Simulation summary

formula	space group	system	experiment	functional	remark	result
Mg3P2 (trimagnesium diphosphide)	No. 224	+1.5% isotropic strain within the (111) plane	-	r2SCAN	without LO-TO splitting	highest zone-center phonon 387 cm⁻¹
Ca6N2PAs	No. 123	-	-	PBE+D3(BJ)	-	theoretical band gap 0.7 eV
Rb2KNbO8	No. 121	-	-	r2SCAN	doubtful	hole mass (harmonic mean over directions) 4.232 m_e
ilmenite-type manganese metagermanate	No. 148	-	MnGeO3 (Pbca): volume 12.20 Å³/atom (diffraction)	rigid-ion Morse (force field)	-	volume 11 Å³ per atom
SnGe	No. 186	-	-	SevenNet-l3i5 (machine-learned potential)	-	volume 29 Å³ per atom
MoZrTe4	No. 187	-	-	rev-vdW-DF2	-	volume 28 Å³ per atom
SnSi3	No. 115	-	-	GFN1-xTB (tight binding)	-	bulk modulus 80 GPa
InGaSb2	P3m1	-2% uniaxial strain along [11-20]	-	PET-OMAD-S (machine-learned potential)	without LO-TO splitting	highest zone-center phonon 202 cm⁻¹